PBEsol+DMFT gives Ge2 Nb3 Si1 V3 [P-62m] (5 GPa) a long-time d-shell moment in the paramagnet (maximum over sites) of 0.543 Bohr magnetons, a largest instantaneous d-shell moment m$_{inst}$ of 1.929 Bohr magnetons and a mass enhancement m*/m of 1.417. r2SCAN+rVV10 predicts that Ta2WVSe8 [P3m1, trigonal] (in the Ta2WVS8 lattice) has a maximum atom-resolved spin moment of 1.042 Bohr magnetons. N12-SX predicts that Tl3AgH4 [Imm2] has a calculated minimum direct energy gap of 1.714 eV. MACE-MPA-0 (machine-learned potential) predicts that Ge3 Ni4 Si1 [Pm] has an average volume per atom of 13 A^3/atom. SevenNet-0 (machine-learned potential) gives Ag7 Pb3 [C2/m] (remark: without LO-TO splitting) a highest Γ-point phonon frequency of 108 cm-1. PBEsol+DMFT gives In2 Mn7 O6 [C2/m] a long-time d-shell moment in the paramagnet (maximum over sites) of 4.739 Bohr magnetons and a largest instantaneous d-shell moment m$_{inst}$ of 4.766 Bohr magnetons. r2SCAN+D3(BJ) predicts that monoclinic benzene (C$_6$H$_6$) (4 GPa) (remark: doubtful) has an orientationally averaged effective hole mass (harmonic average) of 1.780 m0. PBEsol+SOC predicts that RbFeCl3 [Pm-3m] (-1.5% uniaxial strain along [001]) has a magnetic moment of 0.0 μB/atom. GGA-PBEsol predicts that As1 Co3 O8 [R-3m] (5 GPa) has an electronic DOS in a window of about ±0.4 eV centered on the Fermi energy of 0.696 states/eV per atom, a spin polarization P close to the Fermi level of -62.12 % and a maximum atom-resolved spin moment of 0.496 Bohr magnetons. rev-vdW-DF2 predicts that Al1 Ga7 Se5 Te3 [P3m1] (2 GPa) has an average volume per atom of 26 A^3/atom. TPSS predicts that Ba1 Hf2 O6 Pb1 [Pmm2] (remark: doubtful) has an orientationally averaged effective hole mass (harmonic average) of 1.570 m0. r2SCAN+D3(BJ) gives ZrNb2WS8 [P3m1] a calculated band gap of 0.0 eV. r²SCAN gives Co1 H6 Na1 Pb1 [Cm] an average volume per atom of 10 A^3/atom. r²SCAN predicts that MoWC2 [P-6m2] has a compression modulus of 383 GPa. When Mo0.5W0.5C (alloy, P-6m2) is measured, the bulk modulus is 399.9 GPa (in situ high-pressure XRD). AM05 predicts that Ge4 P4 Ru1 [P1] has a calculated band gap of 1.0 eV. SevenNet-l3i5 (machine-learned potential) predicts that PdPt3Si8 [Pm-3m] has a wavenumber of the lowest-lying optical phonon at the Brillouin zone centre (negative if imaginary) of 93.32 cm-1. EV93 gives Sr2GePtO6 [Fm-3m] a calculated band gap of 0.0 eV. PET-OMAD-S (machine-learned potential) gives Hg1 Pb2 Sn1 Te4 [R3m] an enthalpy of formation of -0.3 eV/atom. r²SCAN predicts that Ag1 Co8 Ni1 Pt2 [P2/m] (+1% uniaxial strain parallel to [010]) has an electronic DOS in a window of about ±0.4 eV centered on the Fermi energy of 0.735 states/eV per atom, a spin polarization P close to the Fermi level of -64.79 %, a maximum atom-resolved spin moment of 2.120 Bohr magnetons, a total energy per atom referenced to zero strain of 0.272 meV/atom and a σ$_{uniaxial}$ (tensile > 0) of 0.691 GPa. r²SCAN predicts that C1 Co3 [R-3c] has a magnetic moment of 1.0 μB/atom. PET-MAD-S 1.6 (machine-learned potential) predicts that Cd1 Pb1 S1 Te1 [R3m] (0.5 GPa) has an average volume per atom of 27 A^3/atom. N12 predicts that Hf4 Se7 Te1 [P3m1] (remark: doubtful: it includes the strain energy of another functional's geometry) has an enthalpy of formation of -1.2 eV/atom. PET-OMAD-S (machine-learned potential) predicts that As1 Cd1 Ge1 P1 [C2] has an average volume per atom of 23 A^3/atom. GGA-PBEsol gives LiTaRuSi [F-43m] an average volume per atom of 13 A^3/atom.